Simulation summary

Compound  Symmetry  Theory  Calculated band gap [eV]  experimental value
LiUO2(PO4)·4H2O  No. 85  HSE06  4.86  -
LiAuSe2  No. 12  r2SCAN+rVV10  0.00  -
LiAg4F5  P3m1  HSE06  0.35  -
Ti7TaC8  Fm-3m  r²SCAN  0.00  -
PtTi3N2  No. 194  r²SCAN  0.00  -
SrPb2SnTe4  No. 123  r²SCAN  0.94  -
MgSb2Te4  No. 166  HSE06  0.77  -
3R-NbSe2  -  rev-vdW-DF2  0.00  NbSe2 (trigonal prismatic polymorph): band gap 0 eV (a metal, no gap)
BiInS  C2/m  HSE06  0.78  -
gibbsite (Al(OH)3)  -  HSE06  7.20  -
Ga2S3  No. 167  HSE06  1.58  Ga2S3 (α, monoclinic, Cc): optical gap 3.44 eV
Ruddlesden-Popper Sr2TiO4  I4/mmm  HSE06  3.57  band gap 3.33 eV (Ruddlesden-Popper n=1 layered perovskite, tetragonal, powder, UV-Vis diffuse reflectance)
Li2Ta3N5  No. 12  r²SCAN  0.00  -
vacancy-ordered double perovskite Rb2TeCl6  No. 225  HSE06  3.17  optical gap 2.38 eV (300 K, diffuse reflectance)
ScTcGa  No. 74  r²SCAN  0.00  -
HfTe5  No. 63  HSE06 with spin-orbit coupling  0.00  band gap 0.02 eV (single crystal, Arrhenius fit of resistance)
Na2Mn3O7  P-1  HSE06  3.48  -
SbPO4  No. 11  HSE06+D3  5.48  -
CuGeAsSe  R3m  HSE06  0.00  -
Ba2H3I  No. 164  HSE06  3.15  -
CuMg2GaS4  No. 82  r²SCAN  2.11  -
In4SnO7  No. 31  DD-r2SCANH with spin-orbit coupling  3.06  -
Hf4CuSi4  C2/m  r²SCAN  0.00  -
CsLu4F13  No. 8  r2SCAN0  9.70  -